Calculated properties

tetragonal La3AlO in No. 123 was studied in GGA-PBEsol, where its resistivity times mean free path, ρλ (in the basal plane) equals 11.21 10⁻¹⁶ Ω m², its resistivity times mean free path, ρλ (along c) equals 17.11 10⁻¹⁶ Ω m², its Poisson's ratio (Hill average) equals 0.346, its longitudinal speed of sound in a polycrystal equals 3.821 km/s, its transverse speed of sound in a polycrystal equals 1.854 km/s and its elastic Debye temperature equals 215.6 K. Within HSE, Mg2Hg4Se5S in Cm (+0.75% biaxial strain in the (100) plane) is found to have a calculated band gap of 1.10 eV. tetragonal Rb2GaH5 in No. 107 was studied in r²SCAN, where its electron effective mass equals 0.79 electron masses. arsenopyrite-type FeAsTe (-2% axial strain in the [010] direction) was studied in HISS, where its calculated smallest direct gap equals 1.807 eV, its energy relative to the unstrained cell equals 5.742 meV/atom and its uniaxial stress, positive in tension equals -5.333 GPa. Within HSE12s, rhombohedral BaPdCuGa in No. 160 is found to have a calculated band gap of 0.00 eV. Within GGA-PBEsol, AuInSe2 in P1 is found to have a static dielectric constant of 15.4. trigonal TaNbSiC3 in No. 156 was studied in r²SCAN, where its density equals 7.267 g/cm³, its mean distance to the nearest neighbour equals 1.996 Å, its lattice constant a equals 3.261 Å, its lattice constant c equals 8.385 Å and its mean distance from the Nb site to its 4 nearest neighbours equals 2.083 Å. SrTiO3 in R-3 (+3% biaxial strain in the (10-10) plane) was studied in vdW-DF-cx, where its volume equals 13.7 Å³ per atom. In experiments on unstrained SrTiO3 (Pm-3m), the volume is 11.91 Å³/atom (diffraction). orthorhombic Ca2RhCuGa in No. 44 was studied in r²SCAN, where its volume equals 20.5 Å³ per atom. Within HSE, CaCuC2 in Amm2 is found to have a density of states within about 0.2 eV of the Fermi level of 0.226 states/eV per atom and a mean Fermi velocity of 5.840 10⁵ m/s. Within r²SCAN, orthorhombic V3Co6ZnGa2 in No. 71 is found to have a magnetic moment of 0.42 μB per atom. monoclinic AlGa2P2Sb in No. 8 was studied in DFT-LDA (remark: without LO-TO splitting), where its highest zone-center phonon equals 433 cm⁻¹. Within MACE-MPA-0 (machine-learned potential), rhombohedral Mn2FeMoO6 in No. 146 (remark: doubtful: it relaxed to a cell whose proportions differ from the given one's by over 8%; without LO-TO splitting) is found to have a highest zone-center phonon of 557 cm⁻¹. Within DD-RSH-CAM, CsAg2Cl2I in P21/m is found to have a calculated band gap of 4.96 eV. Within PET-MAD-S 1.6 (machine-learned potential), rhombohedral ZnGa4P4S in No. 160 is found to have a bulk modulus of 76 GPa. Within GGA-PBEsol, trigonal Li3Y2ScS3Te3 in No. 157 is found to have a longitudinal speed of sound in a polycrystal of 3.937 km/s, a transverse speed of sound in a polycrystal of 1.929 km/s and an elastic Debye temperature of 220.8 K.